Al2 Ga1 In1 O6 [R3] by HSE06@PBE → calculated band-gap energy 4.61 eV
Pb2 Se1 Te1 [R-3m], +0.5% biaxial strain in the (0001) plane by PBEsol0 → calculated band-gap energy 1.54 eV; vs experiment: unstrained PbSe0.5Te0.5 (alloy, Fm-3m): band gap = 0.3 eV (300 K, optical gap)
Zr2CN [P4/mmm], +1.5% biaxial strain in the (100) plane by GGA-PBEsol → calculated band-gap energy 0.00 eV
Ta2IrAl [Pmmm] by GGA-PBEsol → calculated band-gap energy 0.00 eV
Al1 In4 P5 [R3m], on the lattice of In4AlAs5 by rev-vdW-DF2 (remark: doubtful: the gap is so narrow that the bands may be crossed or inverted) → calculated band-gap energy 0.03 eV; vs experiment: Al0.2In0.8P (P63mc): band gap = 1.8 eV (nanostructure, 300 K, broad cathodoluminescence peak assigned to the shell)
SrCa3Zn2N4 [Amm2], -0.75% biaxial strain in the (001) plane by HSE06@PBE → calculated band-gap energy 1.76 eV
YAgO3 [P63cm] by PW91 → calculated band-gap energy 0.00 eV
Cd1 Hg1 S2 [P-4m2], +2.25% shear strain between [110] and [001] by HSE06@PBE → calculated band-gap energy 1.15 eV
GaAlN2 [P3m1], +3.6% biaxial strain in the (0001) plane, other dimensions held by HSE06@PBE → calculated band-gap energy 3.15 eV
Ca1 F4 Mg1 [P4/mmm], +2% biaxial strain in the (100) plane, other dimensions held by PBE0@PBE → calculated band-gap energy 8.88 eV
Nb2AsP [Imm2], +1% biaxial strain in the (001) plane, other dimensions held by GGA-PBEsol → calculated band-gap energy 0.00 eV
Au1 In1 Sn2 [P-3m1] by r2SCAN+D3(BJ) → calculated band-gap energy 0.00 eV
H2 O3 Se1 [P1] by HSE06@PBE → calculated band-gap energy 6.02 eV
C2 Si1 Ti1 [P3m1] by GGA-PBE → calculated band-gap energy 0.97 eV
F6 Rb1 Sb1 [R-3] by HSE06@PBE → calculated band-gap energy 7.76 eV
H1 O1 Rb1 [Cmcm], +3% shear strain between [010] and [001] by HSE06@PBE → calculated band-gap energy 4.91 eV
HgSnS2 [R3m] by HSE06@PBE → calculated band-gap energy 1.09 eV
Li2AgAlN2 [Pmn21] by PBE0@PBE → calculated band-gap energy 2.09 eV
Al1 Ca2 Nb1 O6 [P4/mmm] by HSE06@PBE → calculated band-gap energy 3.05 eV
Al1 B1 N2 [P3m1], -3% biaxial strain in the (0001) plane, other dimensions held by GW (G0W0@PBE) → calculated band-gap energy 4.91 eV
Mg1 Pb1 Se1 Te1 [R3m] by GW (G0W0@PBE) → calculated band-gap energy 0.91 eV
In3Cu5O4 [C2], +2.25% biaxial strain in the (100) plane by GGA-PBE (remark: doubtful: the gap is so narrow that the bands may be crossed or inverted) → calculated band-gap energy 0.09 eV
chalcopyrite CdGeAs2 by HSE06@PBE → calculated band-gap energy 0.25 eV; vs experiment: band gap = 0.54 eV (298 K)
Ge1 N8 Si5 [Pm] by HSE06@PBE → calculated band-gap energy 5.42 eV
ZnSiO3 [Ibam], started as Ibam by HSE06@PBE → calculated band-gap energy 5.44 eV
In8P7As [Fmm2], +2% biaxial strain in the (001) plane, other dimensions held by GGA-PBEsol → calculated band-gap energy 0.16 eV
Cd2 Se1 Te1 [P-4m2] by GGA-PBEsol → calculated band-gap energy 0.40 eV
Al1 As2 In2 P1 [I-4m2], on the lattice of In2GaPAs2 by HSE06+D3(BJ) → calculated band-gap energy 1.20 eV
Mo1 Se6 W1, free-standing 2D crystal by HSEsol → calculated band-gap energy 0.00 eV
F6 Li1 Pt1 [R-3], -0.5% uniaxial strain along [0001] by AM05 → calculated band-gap energy 0.00 eV
Ag1 Ga1 S1 Se1 [I2_12_12_1] by GGA-PBE → calculated band-gap energy 0.55 eV; vs experiment: Ag1 Ga1 S1 Se1 (alloy, I-42d): band gap = 2.33 eV (nanostructure, UV-vis absorption edge extrapolation)
H-phase Ti2AlN, -2.4% biaxial strain in the (0001) plane, other dimensions held by PW91 → calculated band-gap energy 0.00 eV; vs experiment: unstrained Ti2AlN (MAX phase, P63/mmc): band gap = 0 eV (a metal, no gap)